Calculated properties

crystal	symmetry	system	theory	remark	result	observed
TiReS4	P-6m2	-	GGA-PBE	-	density of states within about 0.2 eV of the Fermi level 0.714 states/eV per atom	-
GeSn2	I-4m2	-	GGA-PBE	doubtful	density of states within about 0.2 eV of the Fermi level 0.093 states/eV per atom	-
ordered Hf0.5Zr0.5N	C2/m	-	GGA-PBEsol	-	density of states within about 0.2 eV of the Fermi level 0.251 states/eV per atom	-
RuFeCTe	-	sheet	GGA-PBEsol	-	density of states within about 0.2 eV of the Fermi level 0.798 states/eV per atom; spin polarisation near the Fermi level -24.39 %; largest spin moment on one atom 1.216 μB	-
MgSnAs2	R3m	-	revPBE	doubtful	density of states within about 0.2 eV of the Fermi level 0.054 states/eV per atom	-
AgAl	R-3m	under uniaxial strain of +1.6% in the [0001] direction	GGA-PBE	-	density of states within about 0.2 eV of the Fermi level 0.332 states/eV per atom; mean Fermi velocity 10.21 10⁵ m/s; energy relative to the unstrained cell 1.995 meV/atom; uniaxial stress, positive in tension 2.177 GPa	-
Li4MoH4	I4/m	-	r²SCAN	-	density of states within about 0.2 eV of the Fermi level 0.216 states/eV per atom	-
ZrTiInC	P-6m2	-	LAK	-	density of states within about 0.2 eV of the Fermi level 0.269 states/eV per atom	-
ordered Sn0.2Ge0.4Si0.4	R3m	biaxially strained by -2.4% in the (0001) plane	WC	-	density of states within about 0.2 eV of the Fermi level 0.212 states/eV per atom	-
CuZnSe2	R3m	(0001) in-plane biaxial strain of +2%, no out-of-plane cell relaxation	r²SCAN	-	density of states within about 0.2 eV of the Fermi level 0.523 states/eV per atom; mean Fermi velocity 4.254 10⁵ m/s; energy relative to the unstrained cell 8.345 meV/atom; mean in-plane stress, positive in tension 2.995 GPa	-
CuInAg	I4mm	on the lattice of CuInSn	rev-vdW-DF2	-	density of states within about 0.2 eV of the Fermi level 0.344 states/eV per atom	-
InGaSe3	R32	-	r²SCAN+D3(BJ)-ATM	-	density of states within about 0.2 eV of the Fermi level 0.116 states/eV per atom	-
Ta3WMo2	Amm2	ε = -2.25% along [010], all other strain components zero	r²SCAN	-	density of states within about 0.2 eV of the Fermi level 0.678 states/eV per atom; energy relative to the unstrained cell 9.574 meV/atom; uniaxial stress, positive in tension -7.970 GPa	-
Zr2MoN3	Immm	external pressure of 12 GPa	GGA-PBE	-	density of states within about 0.2 eV of the Fermi level 0.416 states/eV per atom	-
PbSiGe2	P3m1	under uniaxial strain of -2.4% in the [1-100] direction	RPBE	doubtful: the k-mesh, or the interpolation on it, may be too coarse	density of states within about 0.2 eV of the Fermi level 0.136 states/eV per atom	-
bcc iridium	-	-	GGA-PBE	-	density of states within about 0.2 eV of the Fermi level 1.723 states/eV per atom; mean Fermi velocity 3.920 10⁵ m/s; spin polarisation near the Fermi level -17.32 %; largest spin moment on one atom 0.480 μB; energy relative to the fcc structure 608.6 meV/atom	-
PbGe9	Imm2	-	GFN1-xTB (tight binding)	-	density of states within about 0.2 eV of the Fermi level 0.045 states/eV per atom; shear modulus (Hill average) 29.19 GPa; Young's modulus (Hill average) 76.13 GPa; Poisson's ratio (Hill average) 0.304; longitudinal speed of sound in a polycrystal 4.321 km/s; transverse speed of sound in a polycrystal 2.292 km/s	-
face-centered cubic tungsten	-	-	GGA-PBE	-	density of states within about 0.2 eV of the Fermi level 1.326 states/eV per atom	-
Pb2TiNbO6	P4/mmm	under uniaxial strain of -1.5% in the [110] direction	PW91	-	density of states within about 0.2 eV of the Fermi level 0.254 states/eV per atom; uniaxial stress, positive in tension -2.405 GPa	-
AlB2-type yttrium diboride	P6/mmm	biaxially strained by +1.6% in the (0001) plane	WC	-	density of states within about 0.2 eV of the Fermi level 0.320 states/eV per atom; mean Fermi velocity 6.020 10⁵ m/s	-
tetrairon nitride	Pm-3m	ε = +1% along [001], all other strain components zero	revPBE	-	density of states within about 0.2 eV of the Fermi level 1.240 states/eV per atom; spin polarisation near the Fermi level -35.52 %; largest spin moment on one atom 2.923 μB	unstrained Fe4N (γ' antiperovskite, Pm-3m): ordered moment = 2.01 μB (for Fe, face-centre site Fe II)
B11 TiAg	P4/nmm	-	GGA-PBEsol	-	density of states within about 0.2 eV of the Fermi level 0.578 states/eV per atom	-
L12 Pt3Fe	Pm-3m	-	revPBE	-	density of states within about 0.2 eV of the Fermi level 1.026 states/eV per atom; mean Fermi velocity 3.235 10⁵ m/s; spin polarisation near the Fermi level -32.82 %; largest spin moment on one atom 3.252 μB	ordered moment = 3.3 μB (for Fe, neutron diffraction)
Fe3Cu3Se4	Cm	-	GGA-PBEsol	-	density of states within about 0.2 eV of the Fermi level 0.678 states/eV per atom; spin polarisation near the Fermi level -34.21 %; largest spin moment on one atom 2.180 μB	-
L10 FePt	P4/mmm	-	RPBE	-	density of states within about 0.2 eV of the Fermi level 0.664 states/eV per atom; mean Fermi velocity 5.092 10⁵ m/s; spin polarisation near the Fermi level -46.08 %; largest spin moment on one atom 2.998 μB	ordered moment = 2.8 μB (for Fe, by neutron diffraction, on a bulk sample)
ScNbS4	P2/m	biaxially strained by +0.75% in the (100) plane	PBE+D3(BJ)	-	density of states within about 0.2 eV of the Fermi level 0.127 states/eV per atom; energy relative to the unstrained cell 0.860 meV/atom; mean in-plane stress, positive in tension 1.125 GPa	-
WMoN2	P-3m1	+3.6% shear strain between [0001] and [11-20]	GGA-PBEsol	-	density of states within about 0.2 eV of the Fermi level 0.435 states/eV per atom; mean Fermi velocity 7.355 10⁵ m/s; energy relative to the unstrained cell 11.96 meV/atom; shear stress 10.79 GPa	-
NbSiC2	R3m	[1-100], [11-20] shear strain component = +6.75%	GGA-PBEsol	-	density of states within about 0.2 eV of the Fermi level 0.468 states/eV per atom; mean Fermi velocity 3.367 10⁵ m/s	-
PtAuIn4	R-3m	+2.25% biaxial strain in the (0001) plane	GGA-PBEsol	-	density of states within about 0.2 eV of the Fermi level 0.368 states/eV per atom; energy relative to the unstrained cell 7.835 meV/atom; mean in-plane stress, positive in tension 2.651 GPa	-
zirconium ditelluride	-	2D slab	GGA-PBEsol	-	density of states within about 0.2 eV of the Fermi level 0.319 states/eV per atom	-
Ca2Ag3Ga3	Pm	-	vdW-DF2	-	density of states within about 0.2 eV of the Fermi level 0.487 states/eV per atom	-
Zr2NbO6	Immm	-	WC	-	density of states within about 0.2 eV of the Fermi level 0.622 states/eV per atom	-